Computed values

| formula | space group | system | theory | remark | average electron effective mass [m_0] | experiment |
|---|---|---|---|---|---|---|
| Ba3ZrHf2O9 | P4/mmm | -3% uniaxial strain along [001] | DFT (LDA) | - | 0.48 | - |
| Cd2Zn3SeTe4 | R3m, rhombohedral | -0.8% strain applied along the [1-100] axis | DFT (PBEsol) | - | 0.07 | - |
| rutile MnF2 | - | - | DFT (PBEsol) | - | 0.49 | - |
| Si2GeO6 | C222, orthorhombic | under biaxial strain of +0.8% in the (001) plane | BLYP | - | 1.61 | - |
| SnCdSe2 | - | ultrathin sheet | rSCAN | - | 0.32 | - |
| LuZn3PAs2 | P-6m2 | - | DFT (PBE) | - | 0.11 | - |
| GaAlAs2 | Cm, monoclinic | - | DFT (LDA) | - | 0.06 | - |
| Sn2HfTiO6 | Pmm2, orthorhombic | - | DFT (PBE) | doubtful: the result may have an error that comes from the set-up or the analysis | 0.54 | - |
| Mg4As2Te | P-6m2, hexagonal | - | DFT (PBEsol) | - | 0.12 | - |
| Al2NP | P-4m2 | on the lattice of Ga2NP | DFT (PBE) | - | 0.22 | - |
| Ge2Bi2SeTe4 | Cm, monoclinic | - | DFT (PBEsol) | doubtful: the gap is so narrow that the bands may be inverted | 0.34 | - |
| BaSrTi2O6 | Imm2 | - | DFT (PBEsol) | - | 0.62 | - |
| InGaZnO4 | R3m, rhombohedral | -3.6% strain applied along the [0001] axis | BLYP | - | 0.17 | unstrained InGaZnO4 (R-3m): electron mass = 0.2 m_e (Seebeck coefficient against carrier density) |
| YTaO4 | P2_1, monoclinic | under biaxial strain of -2% in the (001) plane | revPBE | - | 1.54 | - |
| In2Ga3P5 | R3m, rhombohedral | - | r²SCAN+rVV10 | - | 0.15 | - |
| Li2Sr6SbAsO12 | R-3 | - | DFT (r2SCAN) | - | 0.45 | - |